Computed values

silver telluride (Cmcm, no. 63) by DFT-PBEsol → K0 31 GPa; vs observed: Ag2Te (monoclinic beta-Ag2Te, P21/c): bulk modulus = 66.48 GPa (powder, 300 K, high-pressure XRD)
SnGe2S6 (Fdd2, no. 43) by DFT-PBEsol → calculated density 2.929 g/cm3, nearest-neighbor distance averaged over all atoms 2.245 Å, unit-cell edge length a 10.93 Å, b-axis lattice constant 23.58 Å, lattice constant c 8.033 Å, average distance from the Sn site to its 4 nearest neighbors 2.429 Å
Cs2GeF2Cl4 (I4/mmm, no. 139), P = 3 GPa by r2SCAN+D3(BJ) → calculated direct band gap 3.177 eV
CoPd (P4/mmm, no. 123) by PBEsol+DMFT → largest lasting magnetic moment of any d shell in the paramagnetic regime 1.844 Bohr magnetons, largest instantaneous d-shell magnetic moment 1.964 Bohr magnetons
InGa5ScN7 (R3m, no. 160) by DFT-HSE06 → ΔEf -0.57 eV per atom
SrAg2In (F-43m, no. 216) by DFT-PBEsol (remark: doubtful) → average electron speed at the Fermi level 6.089 10⁵ m/s
In3GaAlAs5 (Cm, no. 8) by DFT-PBEsol (remark: doubtful: the gap is so narrow that the bands may be crossed or inverted) → calculated band-gap energy 0.09 eV
Zr2MoCu (Fm-3m) by PET-OMAD-S (machine-learned potential) → longitudinal wave velocity of the polycrystalline aggregate 5.029 km/s, shear sound speed (polycrystalline) 2.453 km/s, Debye temperature from elastic constants 317.1 K
Zn2Y2Cu2As3P (Cm) by DFT-PBEsol → lowest optical-branch frequency at the BZ center (negative for an imaginary mode) 65.55 1/cm
Lu2Hf2O5Se2 (I4/mmm, no. 139) by r2SCAN+D3(BJ) → V/N 16.6 Å3/atom
Cu2Al3 (P-3m1, no. 164), using the Ru2Al3 cell parameters by DFT-r2SCAN (remark: without LO-TO splitting) → top zone-centre optical mode 336 1/cm
gold, (111) in-plane biaxial strain of -3% by DFT-HSE06 → V/N 17.2 Å3/atom; vs observed: unstrained Au (Fm-3m): volume = 16.96 Å³/atom (diffraction)
NbNi2 (Immm, no. 71), (001) in-plane biaxial strain of +3.6% by r2SCAN+rVV10 → DOS within ~0.2 eV of EF 0.697 states/eV per atom, average electron speed at the Fermi level 3.725 10⁵ m/s, E(ε) − E(0) 35.18 meV per atom, average in-plane stress (tensile positive) 11.82 GPa
LiMgBi (P63mc, no. 186) by DFT (LDA) → ΔEf -0.42 eV per atom
silver dithionate (P21/m, no. 11) by DFT-PBEsol → calculated direct band gap 1.464 eV
Co3Ga2Al (P4/mmm, no. 123) by DFT-PBEsol → unit-cell edge length a 2.837 Å, lattice constant c 8.484 Å, calculated density 8.347 g/cm3, nearest-neighbor distance averaged over all atoms 2.451 Å
ZrAgCu (P-6m2) by r2SCAN+rVV10 → V/N 16.7 Å3/atom
RbGaF4 (P4/mmm) by PET-MAD-S 1.6 (machine-learned potential) → V/N 15.3 Å3/atom
Sc2HfN2 (R-3m) by HSE03+SOC → DOS within ~0.2 eV of EF 0.440 states/eV per atom
ZnAgGaTe3 (Cm, no. 8) by DFT-r2SCAN → electron band mass 0.08 m_e
LiCuInAlTe2S2 (P1, no. 1) by PET-OMAD-S+D3(BJ) (machine-learned potential) → shear sound speed (polycrystalline) 2.011 km/s, Debye temperature from elastic constants 235.3 K
Sr3Bi2 (P-3m1) by PBEsol+D3(BJ)+U+SOC (remark: doubtful: the gap is so narrow that the bands may be crossed or inverted) → calculated direct band gap 0.016 eV
PbSnS2 (R-3m) by DFT-r2SCAN → lowest optical-branch frequency at the BZ center (negative for an imaginary mode) -54.74 1/cm
CsYIn2I4Br2 (P1) by MACE-MPA-0 (machine-learned potential) → arithmetic mean of the Voigt and Reuss shear moduli 2.24 GPa, Young's modulus E in the Hill approximation 6.15 GPa, max. Γ phonon freq. (computed cell) 159.9 1/cm, mixing energy relative to CsYIn2Br6 and CsYIn2I6 in the R3 structure -4.283 meV per atom, VRH Poisson's ratio 0.372, longitudinal wave velocity of the polycrystalline aggregate 1.720 km/s